First-principles data

With PBE, we obtain for a (110)-cut slab of calcium monotelluride (thickness ≈ 9 Å, Mg substituted for the outermost Ca) an electron affinity of 4.15 eV. Calculations on the (11-20) surface plane of Hg2Zn2Se2TeS (R3m) (slab thickness = 10.7 Å) with LDA (remark: doubtful: it includes the strain energy of another functional's geometry) yield a surface energy of 0.22 J/m². Calculations on a neutral P vacancy (site 2 of 3) in GaAlPAs (Pmm2) (24-atom cell) with r²SCAN (remark: doubtful: the cells may differ in a second way, such as a distortion that only some of them made, so their differences needn't come from the stated change) yield a mean outward shift of the defect site's first shell of neighbours of -0.111 Å and a largest shift of a host atom of 0.785 Å. With r2SCAN+D3(BJ), we obtain for a two-dimensional crystal of WMoReS6 (Cm) (2L) a mean distance to the nearest neighbour of 2.383 Å, a height between the outermost atoms of 9.279 Å and a mean spacing of the layers of 6.136 Å. Calculations on In12P6As3BiSb2 (P1) with HSE06 (remark: doubtful: the step to a band edge, which was taken from another method's bands, may not hold here) yield a calculated band gap of 0.00 eV. With PBE, we obtain for the (11-20) surface plane of bismuth antimonide (R3m) (slab thickness = 11.1 Å) (remark: doubtful: the gap is so narrow that the bands may be crossed or inverted) a calculated smallest direct gap of 0.269 eV. Calculations on a neutral As vacancy defect (site 1 of 6) in GaAlAs2 (P3m1) (cell size N_atoms = 48) with PBE (remark: doubtful: the moment doesn't fit the electron count, so bands are partly filled on this k-mesh) yield a net spin moment of the cell of 0.778 μB and a largest spin moment on one atom of 0.042 μB. With PBEsol, we obtain for Li3Cd (Fm-3m) a density of states within about 0.2 eV of the Fermi level of 0.441 states/eV per atom and a mean Fermi velocity of 7.873 10⁵ m/s. Calculations on the (100) surface plane of RuNi2Al3 (Cmmm) (slab thickness = 8.1 Å) with PET-OMat-S (machine-learned potential) yield a surface energy of 1.83 J/m². With PET-OMat-S (machine-learned potential), we obtain for RbTiPBr2 (P-6m2) (remark: without LO-TO splitting) a highest zone-center phonon frequency of 294 cm⁻¹. With PBE, we obtain for In3W (Fm-3m) a volume of 21.7 Å³ per atom. Calculations on L21 ScCu2In with MACE-MPA-0 (machine-learned potential) yield a volume of 16.7 Å³ per atom. In the lab, it shows a volume of 16.09 Å³/atom (diffraction). Calculations on the (001) surface of BiS2 (C2/m) (4.4 Å film) with r²SCAN yield an ionization potential of 5.75 eV. With PBE, we obtain for Ag11CuSn4 (Fmm2) a density of states within about 0.4 eV of the Fermi level of 0.286 states/eV per atom. With PBEsol, we obtain for the (010) surface plane of SnGe3Se2Te2 (Cm) (slab thickness = 10.3 Å) an ionization potential of 4.65 eV. With PBE0@PBE, we obtain for the (100) surface plane of MgZn2SeTe2 (Imm2) (slab thickness = 8.5 Å) an electron affinity of 2.80 eV. With PBE, we obtain for the (100) surface plane of D022-TiGa3 (I4/mmm) (slab thickness = 7.6 Å) a mean distance to the nearest neighbour of 2.712 Å, a distance between the film's outermost nuclei of 5.939 Å and a shortest distance between two atoms of 2.671 Å. With LDA, we obtain for a two-dimensional crystal of copper(I) gallium oxide (R3m) (2L) a density of states within about 0.2 eV of the Fermi level of 0.364 states/eV per atom. With r2SCAN+rVV10, we obtain for a neutral P vacancy defect in B3N2P (P3m1) (cell size N_atoms = 24) a density of states within about 0.4 eV of the Fermi level of 0.133 states/eV per atom. With HSE06@PBE, we obtain for the (111) surface plane of cubic strontium difluoride (slab thickness = 10.2 Å) a calculated smallest direct gap of 8.383 eV. Calculations on the (010) surface plane of Al3InP2Sb2 (Cm) (slab thickness = 4.2 Å) with PBE yield a mean distance to the nearest neighbour of 2.428 Å, a distance between the film's outermost nuclei of 3.392 Å and a shortest distance between two atoms of 2.306 Å. With PBE, we obtain for BaSr2Ti2SnO9 (P3m1) a bulk modulus of 156 GPa. With PBEsol, we obtain for InGaBP3 (P3m1) a bulk modulus of 88 GPa. Calculations on PtMo3Te4Se4 (Pm) with rVV10 (remark: doubtful: the cell and its end members may not have kept one structure) yield an energy of mixing from PtMo3Te8 and PtMo3Se8 in the Pmm2 structure of 3.035 meV/atom.